[DFT-PBEsol] rhombohedral Al3In2Sc2N7 (R3m, No. 160): volume = 10.3 Å³/atom
[DFT-r2SCAN] rhombohedral SnRh5 (R32, No. 155): volume = 14.7 Å³/atom
[PET-OMAD-S+D3(BJ) (machine-learned potential)] monoclinic SnCl3 (C2/m, No. 12), at 2 GPa (remark: doubtful: the cells may differ in a second way, such as a distortion that only some of them made, so their differences needn't come from the stated change): volume = 26.0 Å³/atom
[HISS] tetragonal GaRuSr (P4/nmm, No. 129): volume = 24.1 Å³/atom
[DFT-PBEsol] orthorhombic Cr3W2Si (Amm2, No. 38): volume = 12.8 Å³/atom
[CHGNet 0.3.0 (machine-learned potential)] ZrGeO4 (I41/a), +3% biaxial strain in the (001) plane: volume = 11.2 Å³/atom; vs measured: unstrained ZrGeO4 (I41/a): volume 10.41 Å³/atom (diffraction)
[mBEEF] monoclinic Zr3Ca2O8 (C2/m, No. 12): volume = 14.5 Å³/atom
[r²SCAN+SOC] hexagonal Pd5Sr (P6/mmm, No. 191): volume = 18.6 Å³/atom; vs measured: volume 18.66 Å³/atom (diffraction)